Simulation summary

Cs2HgSn3Se8 in P212121
functional: r2SCAN+D4
calculated E_g (direct): 1.49 eV
measured: band gap = 1.96 eV (orthorhombic)

stibnite antimony(III) sulfide in Pnma
functional: PBE+D3
calculated E_g (direct): 1.21 eV
measured: smallest direct gap = 1.72 eV (single crystal, direct, optical absorption)

Ni2Mo3O8 in P63mc
functional: HSE06+D3
remark: D3 may have made this false
calculated E_g (direct): 2.84 eV

indium(III) hydroxide (In(OH)3) in R-3
functional: SCAN
calculated E_g (direct): 3.62 eV
measured: In(OH)3 (cubic, Im-3): band gap = 4.99 eV (powder, UV-vis diffuse reflectance)

silver(I) phosphate (Ag3PO4) in P-43n, structure from r2SCAN relaxation
functional: B3LYP
calculated E_g (direct): 2.28 eV

LuFe2O4 in R-3m
functional: hybrid DFT (HSE06)
calculated E_g (direct): 1.35 eV
measured: optical gap = 0.5 eV (roughly, the onset of charge transfer from Fe²⁺ to Fe³⁺, at an unstated temperature, from optical transmittance, on a single crystal)

Li2SO4·H2O in P21
functional: r2SCAN+D3
calculated E_g (direct): 6.63 eV

CsPbI2Br in Pnma, geometry: r2SCAN-rVV10
functional: DD-r2SCANH with spin-orbit coupling
calculated E_g (direct): 1.94 eV

Cr in Im-3m
functional: r2SCAN0
calculated E_g (direct): 0.48 eV

Fe2GeO4 in Fd-3m
functional: HSE06+D3
remark: D3 may have made this false
calculated E_g (direct): 2.20 eV
measured: optical gap = 2.3 eV (spinel, single crystal, approximate, optical absorption edge)

chalcocyanite (copper sulphate)
functional: DFT (LDA)
calculated E_g (direct): 0.36 eV

chalcopyrite cadmium silicon diarsenide, structure from r2SCAN relaxation
functional: PBEsol-1/2
calculated E_g (direct): 1.46 eV
measured: band gap = 1.51 eV (chalcopyrite)

layered LiCoO2 in R-3m
functional: PBE0
calculated E_g (direct): 5.15 eV

monoclinic HfO2 in P21/c, on the r2SCAN structure
functional: G0W0 from HSE06
calculated E_g (direct): 6.67 eV
measured: smallest direct gap = 5.61 eV (monoclinic, powder, 300 K, diffuse reflectance)

Ba2YInTe5 in Cmc21, geometry: r2SCAN-rVV10
functional: evGW0
calculated E_g (direct): 1.90 eV
measured: band gap = 1.36 eV (powder, diffuse reflectance)

Na2Be4(B2O5)(BO3)2 in P1
functional: DFT-PBE
calculated E_g (direct): 4.98 eV

orthorhombic lanthanum gallium oxide in Pnma
functional: PBE0
calculated E_g (direct): 6.29 eV
measured: band gap = 4.4 eV

NaAlGe in P4/nmm
functional: r2SCAN0
calculated E_g (direct): 0.52 eV

CdSc2S4 in Fd-3m, on the r2SCAN structure
functional: QSGW
calculated E_g (direct): 2.87 eV
measured: band gap = 2.3 eV (spinel)

lacunar spinel AlV4S8 in F-43m
functional: r2SCAN0
calculated E_g (direct): 2.79 eV

CdSiP2 in I-42d
functional: BLYP
calculated E_g (direct): 1.32 eV
measured: smallest direct gap = 2.65 eV (chalcopyrite, 293 K, thermoreflectance)

PbCu2O2 in C2/c, structure from r2SCAN relaxation
functional: mTASK
calculated E_g (direct): 1.53 eV
measured: band gap = 1.7 eV (powder, optical measurement)

spinel mercury thioindate, structure from r2SCAN relaxation
functional: mTASK
calculated E_g (direct): 1.88 eV
measured: smallest direct gap = 1.75 eV (optical reflection)

NaSmP2S6 in P21/c
functional: DFT-PBEsol
remark: 4f levels left out
calculated E_g (direct): 2.77 eV